DFT results

Task: estimate the vdW-DF3-opt2 result for KCuSe (P63/mmc).
Answer: formation energy from the elements -0.71 eV atom⁻¹

Task: estimate the r2SCAN+rVV10 result for cubic potassium antimonide (Fm-3m, cubic).
Answer: formation energy from the elements -0.55 eV atom⁻¹
When K3Sb (phase not stated) is measured, the formation enthalpy is -188.4 kJ/mol.

Task: estimate the r2SCAN result for LiSc5S8 (C2/m, monoclinic).
Answer: formation energy from the elements -2.11 eV atom⁻¹

Q: What does r2SCAN+U give for cesium nickel chloride (P6_3/mmc, hexagonal)?
A: The V/N is 27.1 A^3/atom.
In experiments on it, the volume is 25.93 Å³/atom (100 K, diffraction).

Task: estimate the r2SCAN+rVV10 result for VMoNF5 (Pc, monoclinic).
Answer: volumetric mass density 4.13 g/cc, decomposition energy ΔEd (compound minus competing phases) 81 meV atom⁻¹ and E_coh 5.03 eV atom⁻¹

Q: What does the RPA on formation and cohesion (on PBEsol's orbitals) give for L12 Ni3Sn (remark: from white Sn)?
A: The formation energy from exact exchange plus RPA correlation (EXX+RPA) is -0.22 eV atom⁻¹.
In the lab, Ni3Sn (P63/mmc) shows a formation enthalpy of -93.8 kJ/mol.

Task: estimate the r2SCAN+rVV10 result for Mn4Rh3Te4 (I-42m, tetragonal).
Answer: formation energy from the elements -0.43 eV atom⁻¹

Task: estimate the r2SCAN result for TmZn3 (Pnma, orthorhombic).
Answer: V/N 17.4 A^3/atom

Task: estimate the HSE06 result for tetragonal scheelite BiVO4 (I41/a).
Answer: computed minimum direct band gap 3.33 eV

Task: estimate the r2SCAN result for Mn2NI (R-3m, rhombohedral).
Answer: r2SCAN saturation magnetization μ_0M_s 0.00 T

Q: What does PBEsol give for CsLiAu2S2 (Cccm, orthorhombic)?
A: The computed minimum direct band gap is 1.67 eV.

Q: What does r2SCAN give for CdSc2HfO6 (R3)?
A: The volumetric mass density is 6.44 g/cc, the decomposition energy ΔEd (compound minus competing phases) is 34 meV atom⁻¹ and the E_coh is 6.54 eV atom⁻¹.

Q: What does DD-r2SCANH with spin-orbit coupling give for PbThF6 (P-6, hexagonal)?
A: The lowest direct band-to-band transition energy minus band gap in DD-r2SCANH is 0.38 eV.

Q: What does r2SCAN give for Na5Ru2P2 (I4/mmm, tetragonal)?
A: The V/N is 24.6 A^3/atom.

Task: estimate the r2SCAN+rVV10 result for Rb2ThI4Cl2 (I4/mmm, tetragonal).
Answer: V/N 41.2 A^3/atom

Q: What does HSE06 give for Y(SeO3)F (P2_1/m, monoclinic)?
A: The V/N is 16.8 A^3/atom.

Task: estimate the PBE result for potassium cobalt fluoride (P4/mmm, tetragonal).
Answer: magnetic moment 0.00 μB/atom

Task: estimate the r2SCAN result for Pd5CuBi4 (Pmm2, orthorhombic) (without spin polarization).
Answer: K0 104 GPa

Task: estimate the r2SCAN+U result for La2NiWO6 (P-1, triclinic).
Answer: maximum local moment m_max 1.68 μ_B, μ_0M_s 0.00 T and energy of the lowest non-ferromagnetic order relative to the ferromagnetic state -16 meV per magnetic atom

Task: estimate the PBE result for BaMgSn (P4/nmm).
Answer: V/N 33.5 A^3/atom

Q: What does r2SCAN give for nickel hydride (Pm-3m, cubic)?
A: The V/N is 7.1 A^3/atom.

Task: estimate the a study of an altermagnet's splitting in HSE06 (with r2SCAN's k-mesh correction) result for chalcopyrite manganese germanium diarsenide.
Answer: average altermagnetic spin splitting (HSE06) 0.038 eV

Q: What does HSE06 give for indium selenide chloride (P-3m1, trigonal)?
A: The computed band gap is 2.40 eV.

Q: What does r2SCAN+rVV10 give for vanadium monosulfide (Pmmn, orthorhombic)?
A: The magnetic moment is 0.00 μB/atom.

Q: What does r2SCAN give for Cu3S2 (F-43m) (no spin)?
A: The computed band gap is 0.00 eV.

Q: What does r2SCAN+U give for Li2Mn3F12 (Cmm2, orthorhombic)?
A: The V/N is 11.4 A^3/atom.

Q: What does r2SCAN+rVV10 give for Sm3TiBi5 (P63/mcm)?
A: The K0 is 66 GPa.

Task: estimate the r2SCAN result for CsSmCdTe3 (Cmcm, orthorhombic).
Answer: formation energy from the elements -1.33 eV atom⁻¹

Q: What does r2SCAN+U give for Cs2NiAuO4 (P-1)?
A: The formation energy from the elements is -1.10 eV atom⁻¹.

Q: What does HSE06, on the structure from HSEsol, of the electrons alone, at long wavelengths give for NaAlS2 (R-3m, rhombohedral)?
A: The index of refraction calculated with HSE06 is 2.182 and the birefringence at the HSE06 level is 0.217.

Task: estimate the r2SCAN result for K2CuO3 (Immm, orthorhombic).
Answer: computed band gap 0.12 eV

Task: estimate the PBE result for BaZnGe (P63/mmc).
Answer: volumetric mass density 5.41 g/cc, decomposition energy ΔEd (compound minus competing phases) -52 meV atom⁻¹, E_coh 2.75 eV atom⁻¹ and DOS at the Fermi level 0.221 per eV per atom